According to r2SCAN, YbFe2Ge2 (space group I4/mmm) (remark: 4f moments left out) has a near-Fermi-level density of states (DOS, window half-width ≈ 0.2 eV) of 0.475 states/eV per atom, a spin polarization near EF of 23.58 % and a largest single-site spin moment (m_max) of 2.203 Bohr magnetons.

At the TM level, Hg on the Al site (HgAl) in NiCu5Al2 (space group Fddd) (1 out of 8) (remark: doubtful: it includes the strain energy of another functional's geometry) shows a ΔE_sub of 1.52 eV.

At the HSE03 level, Sr2RuGa (space group R3m) shows a computed bandgap energy of 0.00 eV.

As measured, bulk Li3TaO4 (alloy, Fm-3m) has a band gap of 4.65 eV. At the r2SCAN+D3(BJ)-ATM level, a trilithium tantalate(010) slab (space group C2/m) (film 7.6 angstroms in thickness) shows a computed bandgap energy of 2.25 eV.